When stannite copper manganese tin selenide (space group I-42m) is calculated with MACE-MPA-0 (machine-learned potential), the volume is 24.3 Å³/atom.

We ran DFT (PBE) on HgPt5P (space group P4/mmm) (+1.2% biaxial strain parallel to (001)) and found that its volume is 16.5 Å³/atom.

Experiment gives unstrained NbAs (I41md) a volume of 17.39 Å³/atom (diffraction). When NbAs (niobium arsenide) (space group I41md) (+2.4% biaxial strain parallel to (001)) is calculated with CHGNet 0.3.0 (machine-learned potential), the volume is 18.0 Å³/atom.

When ZnO (P63mc) is measured, the volume is 11.90 Å³/atom (298 K, diffraction). When rock-salt zinc(II) oxide is calculated with CHGNet 0.3.0 (machine-learned potential), the volume is 10.2 Å³/atom.

When Ca3SiTe (space group P-6m2) is calculated with DFT (PBEsol), the volume is 29.2 Å³/atom.

When ordered Ta0.25Nb0.75Sb (space group Pmm2) is calculated with DFT (PBE), the volume is 21.4 Å³/atom.

When YNaAsBr (space group P4/mmm) is calculated with CHGNet 0.3.0 (machine-learned potential), the volume is 25.4 Å³/atom.

In experiments on TiZn3 (Pm-3m), the volume is 15.20 Å³/atom (diffraction). We ran DFT (PBEsol) on L12 TiZn3 (space group Pm-3m) and found that its volume is 14.3 Å³/atom.

We ran rev-vdW-DF2 on MgGe2SnTe5 (space group P3m1) and found that its volume is 28.5 Å³/atom.

When InGaP2 (space group P3m1) (-1.6% biaxial strain in the (0001) plane) is calculated with GFN1-xTB (tight binding), the volume is 23.6 Å³/atom.

We ran PET-MAD-S 1.6+D3(BJ) (machine-learned potential) on Tl4Ga4S3Se5 (space group P3m1) (-2% biaxial strain in the (0001) plane) and found that its volume is 25.6 Å³/atom.

We ran DFT (PBEsol) on NbW (space group Pm-3m) (pressurized to 8 GPa) and found that its volume is 16.0 Å³/atom.